Computed values

[DFT-PBEsol] Au2GeSe2Te2Zn (space group No. 1): wavenumber of the lowest-lying optical phonon at the Brillouin zone centre (negative if imaginary) = 31.63 cm^-1
[MACE-MPA-0 (machine-learned potential)] HfNScSn (space group No. 186): bulk modulus = 131 GPa
[PET-MAD-S 1.6 (machine-learned potential)] CaAg2Sn (space group Fm-3m): ΔHf = -0.3 eV per atom
[rev-vdW-DF2] Br2NbSe2 (space group No. 2): ΔHf = -0.9 eV per atom
[r2SCAN+SOC] BaIn3Zn (space group No. 107): N(E) within ~0.2 eV of EF = 0.342 states/eV per atom
[r2SCAN+rVV10] AlIn7N4P4 (space group No. 156): calculated E_gap = 0.0 eV
[DFT-r2SCAN] GeSi3Sn6 (space group No. 160), +0.5% uniaxial deformation along [11-20]: mean ε_trans = -0.147 %
[DFT-PBEsol] GeSiSn2 (space group No. 25): wavenumber of the lowest-lying optical phonon at the Brillouin zone centre (negative if imaginary) = 48.29 cm^-1
[optB88-vdW] Ba2Rh (space group No. 225): wavenumber of the lowest-lying optical phonon at the Brillouin zone centre (negative if imaginary) = 85.83 cm^-1
[DFT-PBEsol] Au2BaSn2 (space group No. 11) (remark: without LO-TO splitting): maximum zone-center phonon frequency (no LO-TO splitting) = 155 cm^-1
[r2SCAN+SOC] Hf3MgN (space group No. 221): N(E) within ~0.2 eV of EF = 0.555 states/eV per atom
[DFT-PBEsol] Cs2MoOF5 (space group I4mm), -3.6% biaxial strain in the (001) plane, other dimensions held: wavenumber of the lowest-lying optical phonon at the Brillouin zone centre (negative if imaginary) = 62.39 cm^-1
[PET-OMAD-S (machine-learned potential)] antifluorite sodium oxide: isotropic average of the lattice thermal conductivity tensor at room temperature = 6.778 W/m·K, average κL at room temperature (isotopically pure) = 6.779 W/m·K
[r2SCAN+rVV10] L12 ZnPt3 (space group Pm-3m): cell volume per atom = 15 Å³/atom [measured: volume = 14.75 Å³/atom (diffraction)]
[DFT-PBEsol] Al3NiRu2 (space group No. 164), +4.5% (0001) biaxial strain: wavenumber of the lowest-lying optical phonon at the Brillouin zone centre (negative if imaginary) = 151.0 cm^-1
[PBEsol+SOC] CuNi2Pt (space group No. 123): net magnetization = 0.3 Bohr magnetons per atom
[DFT-PBEsol] Li3NbSe2Te2 (space group No. 35): calculated minimum direct band gap = 2.006 eV
[DFT-PBEsol] GeTiZn (space group No. 187): N(E) within ~0.2 eV of EF = 0.724 states/eV per atom, Fermi velocity averaged over the Fermi surface = 3.011 10⁵ m/s, directionally averaged bare plasma frequency = 3.876 eV, Drude ħω_p (ab-plane component) = 3.478 eV, free-carrier plasma energy in the c direction = 4.570 eV, direction-averaged ρλ = 12.20 10⁻¹⁶ Ω m²
[DFT-PBEsol] AsGa4PSb2 (space group No. 25), uniaxial [010] strain of +1.5%, laterally clamped: strain energy Es = 1.929 meV atom⁻¹, uniaxial stress (tension positive) = 1.674 GPa
[DFT-r2SCAN] Au3Se4Ta (space group No. 215) (remark: doubtful: two programs disagree under PBEsol): orientation-averaged linear thermal expansion coefficient αL(300 K) = 11.60 ×10⁻⁶ K⁻¹, average Grüneisen parameter at room temperature = 0.803
[WC] In2LaN4Sc (space group No. 65): cell volume per atom = 14 Å³/atom
[DFT-PBEsol] Ti2Rh (space group I4/mmm), +1% biaxial strain in the (100) plane, other dimensions held: wavenumber of the lowest-lying optical phonon at the Brillouin zone centre (negative if imaginary) = 169.4 cm^-1
[HISS] tetragonal zinc diphosphide: calculated E_gap = 2.5 eV [measured: band gap = 2.14 eV (300 K, indirect absorption edge)]
[rev-vdW-DF2] Ba2MgS2BrCl (space group I4mm) (remark: doubtful: the cell isn't fully relaxed): cell volume per atom = 29 Å³/atom